With MACE-MPA-0 (machine-learned potential), we obtain for Sn₂PbSi (R3m) (remark: without LO-TO splitting) a highest-frequency Γ mode without LO–TO splitting of 262 cm-1.

Calculations on Fe₃Ni₂ (P4/mmm) (ε_biax = +2% in the (001) plane, all other strains zero) with PET-OMat-S (machine-learned potential) yield an elastic strain energy of 9.646 meV atom⁻¹ and an average in-plane stress (tensile positive) of 6.609 GPa.

Calculations on Hg₄PbSiP₄ (Amm2) (pressure: 3 GPa) with PBEsol (remark: doubtful) yield a density of states within about 0.2 eV of the Fermi energy of 0.344 states/eV per atom.

In experiments on In0.5Al0.5P (zincblende random alloy, F-43m), the smallest direct gap is 2.6 eV (film, low-temperature optical absorption). With GW (G0W0 from PBE), we obtain for ordered In₀.₅Al₀.₅P (P-4m2) a theoretical minimum direct band gap of 2.474 eV.

Calculations on NaLiSO (P3m1) with SevenNet-0 (machine-learned potential) yield an E_form of -1.03 eV/atom.

With PBEsol, we obtain for CuVSe₂ (R-3m) (at the lattice parameters of NaVSe₂) an average nearest-neighbor distance of 2.697 angstrom and an average distance from the Cu site to its 6 nearest neighbors of 2.814 angstrom.

Calculations on Sr2FeNbO6 (P4/mmm) with PBE+rVV10L (remark: doubtful: it includes the strain energy of another functional's geometry) yield an E_form of -2.55 eV/atom.

With PBEsol, we obtain for SrGeTi₂O₆ (P4mm) a theoretical minimum direct band gap of 2.380 eV.